DFT results

compound, space group, case, functional, cell volume per atom [A^3/atom], expt.
Ruddlesden-Popper Sr3Fe2O6, #139, (110) plane strained biaxially by +1.2%, rigid-ion Morse (force field), 14.2, -
CrB-type CaSi, Cmcm, -, PET-OMat-S (machine-learned potential), 23.8, volume 24.22 Å³/atom (diffraction)
SrZrSb2, #166, -, PET-MAD-S 1.6 (machine-learned potential), 30.3, -
cubic hafnium oxide, #225, -, DFT-PBE, 11.0, volume 11.15 Å³/atom (diffraction)